Computed values

- zinc silicon nitride in #156: MACE-MPA-0 (machine-learned potential) G_Hill 87.13 GPa, Young's modulus E in the Hill approximation 222.3 GPa, stiffness matrix element C11 289.1 GPa, stiffness matrix element C12 105.1 GPa, stiffness matrix element C13 76.16 GPa, stiffness matrix element C33 401.6 GPa
- Zr3SnC4 in P-43m: PET-OMAD-S (machine-learned potential) G_Hill 39.64 GPa, Young's modulus E in the Hill approximation 108.8 GPa, largest normal-mode wavenumber at the simulation cell's Brillouin-zone center 670.1 cm-1, ΔH_mix relative to ZrC (F-43m) and SnC (F-43m) 65.46 meV per atom
- Ta2NbC3 (tantalum niobium carbide) in #164: SevenNet-0 (machine-learned potential) G_Hill 130.4 GPa, Young's modulus E in the Hill approximation 342.5 GPa, stiffness matrix element C11 469.6 GPa, stiffness matrix element C12 202.5 GPa, stiffness matrix element C13 244.3 GPa, stiffness matrix element C33 423.9 GPa
- ordered ZnSn0.5Ge0.5O3 in #146: LDA G_Hill 54.63 GPa, Young's modulus E in the Hill approximation 149.3 GPa, stiffness matrix element C11 346.8 GPa, stiffness matrix element C12 169.8 GPa
- intermetallic Au2In3Sn in #160: PET-OMAD-S (machine-learned potential) G_Hill 12.15 GPa, Young's modulus E in the Hill approximation 34.38 GPa, stiffness matrix element C11 83.46 GPa, stiffness matrix element C12 59.67 GPa, stiffness matrix element C13 59.74 GPa, stiffness matrix element C33 83.73 GPa
- intermetallic Ti3Ta2Ru5 in #10: MACE-MPA-0 (machine-learned potential) G_Hill 63.91 GPa, Young's modulus E in the Hill approximation 175.2 GPa, largest normal-mode wavenumber at the simulation cell's Brillouin-zone center 288.6 cm-1, Poisson's ratio (Voigt–Reuss–Hill average) 0.371, longitudinal sound speed in the polycrystalline material 5.278 km s⁻¹, isotropic aggregate VS 2.392 km s⁻¹
- 3C-SiC in F-43m: LDA G_Hill 189.3 GPa, Young's modulus E in the Hill approximation 444.5 GPa, stiffness matrix element C11 397.6 GPa, stiffness matrix element C12 142.4 GPa, stiffness matrix element C44 246.5 GPa, Poisson's ratio (Voigt–Reuss–Hill average) 0.174 [experiment: shear modulus = 191 GPa (β), Young's modulus = 410 GPa (beta, ceramic, sintered), C11 = 395 GPa (3C, single crystal), C12 = 142 GPa (β, single crystal, 298 K), C44 = 256 GPa (zinc blende (3C, beta), quoted earlier experiment), Poisson's ratio = 0.16 (beta, ceramic, sintered, about 93% dense)]
- Ag3Pt in Pm-3m: PET-OMAD-S (machine-learned potential) G_Hill 43.10 GPa, Young's modulus E in the Hill approximation 117.6 GPa, mixing energy relative to Pt and Ag in the Fm-3m structure 22.27 meV per atom, Poisson's ratio (Voigt–Reuss–Hill average) 0.364, longitudinal sound speed in the polycrystalline material 3.882 km s⁻¹, isotropic aggregate VS 1.793 km s⁻¹